{"compound": "monoclinic SnPb3TeSe3", "space_group": "Cm, #8", "method": "GGA-PBE", "lowest Γ-point phonon frequency excluding acoustic modes (imaginary reported as negative) [cm^-1]": 15.72}
{"compound": "wurtzite ZnTe", "space_group": "P63mc, #186", "system": "at 4 GPa", "method": "GGA-PBEsol", "calculated electronic band gap [eV]": 1.6, "measured": "ZnTe (P63mc): band gap = 2.3 eV (nanostructure, micro-photoluminescence of single nanowires at room temperature)"}
{"compound": "rhombohedral Na4Rh2HgSi", "space_group": "R3m, #160", "method": "optB88-vdW", "DOS within ~0.2 eV of EF [states/eV per atom]": 0.428}
{"compound": "h-MgO", "space_group": "P63/mmc, #194", "system": "+1.5% uniaxial strain along [0001]", "method": "MACE-MPA-0 (machine-learned potential)", "strain energy [meV per atom]": 1.555, "stress along the uniaxial loading direction (positive for tension) [GPa]": 2.887}